Computed values

Compound; Symmetry; Theory; Bulk modulus [GPa]; lab value
La3Cu3Bi4; I-43d; r²SCAN+rVV10; 71; -
Co2Ni3P3; I-4m2; DFT (r2SCAN); 174; -
Y3In2; P4/mbm; DFT (r2SCAN); 60; -
Cs2NaYH6; Fm-3m; DFT (r2SCAN); 18; -
Hf3N4; Imma; DFT (r2SCAN); 226; Hf3N4 (I-43d): bulk modulus = 227 GPa (powder, compression measurements)
Th7Ge2Si11; Pm; DFT (r2SCAN); 107; -
Pr2PdSnO7; Imma; DFT-PBEsol; 178; -
LuCo2Si2; I4/mmm; DFT (r2SCAN); 167; -